Within PBEsol, Reuss's bound at 300 K, UPt4Ge12 (Im-3) is found to have a PBEsol Reuss bulk modulus K_R at 300 K of 116.9 GPa.
Sc4B3C (Cmcm) was studied in r2SCAN, from the Fermi surface, where its mean free-carrier plasma frequency ω_pl equals 2.82 eV.
Within r2SCAN, HoCu3Cl6 (#157) is found to have a clamped-ion dielectric permittivity ε(∞) of 3.46, a min. optical phonon freq. (Γ point) of 37 cm⁻¹, a highest zone-centre vibrational frequency including the LO shift of 317 cm⁻¹ and an average frequency ω_avg of the polar lattice vibrations of 61 cm⁻¹.
CaLu2C6 (#139) was studied in r2SCAN, where its E_form equals -0.23 eV/atom.
Within r2SCAN, NaSrBiF6 (P-3) is found to have a volume per atom of 13.7 Å3/atom.
Within phonons alone in PBEsol, at 300 K, WC-type RuB is found to have an electron mean free path λ (300 K) of 17.6 nm.
Within r2SCAN, ScRh5P (#123) is found to have a net magnetic moment μ of 0.00 μB/atom.
Within r2SCAN, SrGa4 (#139) is found to have a volume per atom of 20.9 Å3/atom. When SrGa4 (I4/mmm) is measured, the volume is 21.22 Å³/atom (120 K, diffraction).
Within r2SCAN, ZrPtSi (F-43m) is found to have a net magnetic moment μ of 0.00 μB/atom.
Within r2SCAN, CaLa3Sb2 (#107) is found to have a net magnetic moment μ of 0.14 μB/atom.
Within HSE06, SrGeP2Se6 (#4) is found to have a calculated E_g^dir of 2.85 eV.
BaMg2N2 (#164) was studied in an optimally tuned hybrid (PBE-based), where its tuned amount of Fock exchange in the short range equals 18.4 % and its position variance ⟨r²⟩ − ⟨r⟩² of the tuning Wannier function equals 2.03 Å².
Within r2SCAN, FeGaAs2 (#122) is found to have an effective mass of electrons of 1.21 mₑ.
TaNbS2Cl2 (P3m1) was studied in vdW-DF-cx, where its density equals 5.96 g cm⁻³ and its signed distance to the hull of all other phases (positive above) equals 29 meV/atom.
Within r2SCAN, RbLiSiF6 (#216) is found to have a density of 3.24 g cm⁻³, a signed distance to the hull of all other phases (positive above) of 79 meV/atom and a cohesive energy (E_coh) of 4.69 eV/atom.
CaTcSi (P4/nmm) was studied in r2SCAN+rVV10, where its E_form equals -0.42 eV/atom.
Within r2SCAN, BaLa4Ti4O15 (#165) is found to have a density of 6.27 g cm⁻³, a signed distance to the hull of all other phases (positive above) of 20 meV/atom and a cohesive energy (E_coh) of 6.88 eV/atom.
Within r2SCAN, α-SnSe (Pnma) is found to have an effective mass of electrons of 0.18 mₑ.
Within r2SCAN+rVV10, BaMgAlI7 (#1) is found to have a volume per atom of 43.9 Å3/atom.
Na2BaPb (#59) was studied in r2SCAN, where its volume per atom equals 36.9 Å3/atom.
Within r2SCAN+U, ZnCrMoO4 (#74) is found to have a volume per atom of 11.2 Å3/atom.
Within r2SCAN, of the electrons alone, at long wavelengths, Na3B7O12 (P-1) is found to have an index of refraction of 1.525 and a n_max − n_min of 0.037.
TiBeP (#129) was studied in r2SCAN, where its volume per atom equals 12.1 Å3/atom.
Within PBE, Li2PdSi (F-43m) is found to have a net magnetic moment μ of 0.00 μB/atom.